Computed values

orthorhombic Au2F6O2 [Ibam, No. 72]
functional: r2SCAN+rVV10
cell volume per atom: 15.5 Å^3/atom

hexagonal As2LaLiSr [P6_3mc, No. 186]
functional: r2SCAN+rVV10
cell volume per atom: 26.1 Å^3/atom

monoclinic Ni4SiSr [C2/m, No. 12]
functional: r2SCAN
cell volume per atom: 15.4 Å^3/atom

tetragonal OSr2Te [P4/nmm, No. 129]
functional: r2SCAN
cell volume per atom: 27.2 Å^3/atom

tetragonal GaMnPd [I4mm, No. 107]
functional: r2SCAN
cell volume per atom: 15.0 Å^3/atom

CuSi [P63/mmc]
functional: r2SCAN
cell volume per atom: 13.8 Å^3/atom

monoclinic BiPtS3 [C2/m, No. 12]
functional: r2SCAN+rVV10
cell volume per atom: 22.5 Å^3/atom

MgFe3O4 [Pmn21]
functional: r2SCAN+U
cell volume per atom: 11.7 Å^3/atom

tetragonal Ir2Ni2S5 [I-4, No. 82]
functional: r2SCAN+rVV10
cell volume per atom: 16.0 Å^3/atom

monoclinic Ga2NiSb3 [P2_1, No. 4]
functional: r2SCAN+rVV10
cell volume per atom: 22.0 Å^3/atom

triclinic GaO4Zr [P1, No. 1]
functional: r2SCAN
cell volume per atom: 12.0 Å^3/atom

BiSc3Te6 [Pm]
functional: r2SCAN+rVV10
cell volume per atom: 31.9 Å^3/atom

tetragonal As2CdRbTi [I-4m2, No. 119]
functional: r2SCAN
cell volume per atom: 27.3 Å^3/atom

cubic As2Te3 (diarsenic tritelluride) [Ia-3, No. 206]
functional: r2SCAN+D4
cell volume per atom: 31.1 Å^3/atom
measured: As2Te3 (C2/m): volume 28.45 Å³/atom (diffraction)

orthorhombic F9GeNOTi [P2_12_12_1, No. 19]
functional: r2SCAN
cell volume per atom: 13.5 Å^3/atom

monoclinic InNb2Sn [Cm, No. 8]
functional: r2SCAN
cell volume per atom: 21.5 Å^3/atom

hexagonal C3MoV2 [P6_3/mmc, No. 194]
functional: r2SCAN
cell volume per atom: 9.5 Å^3/atom

Rb2TlGaO4 [I-4]
functional: r2SCAN
cell volume per atom: 18.1 Å^3/atom

triclinic MoO7W2 [P1, No. 1]
functional: r2SCAN+U+rVV10
cell volume per atom: 13.6 Å^3/atom

In2Ta2O5 [Cmcm]
functional: r2SCAN
cell volume per atom: 18.1 Å^3/atom

triclinic CrGaGeS5 [P-1, No. 2]
functional: r2SCAN+rVV10
cell volume per atom: 19.8 Å^3/atom

monoclinic BSc3Se6 [C2/m, No. 12]
functional: r2SCAN+rVV10
cell volume per atom: 23.3 Å^3/atom

orthorhombic GaH2Nb10Sn7V14 [Cmmm, No. 65]
functional: r2SCAN
cell volume per atom: 16.1 Å^3/atom

monoclinic Cu2Se5Ta2 [P2, No. 3]
functional: r2SCAN+rVV10
cell volume per atom: 22.6 Å^3/atom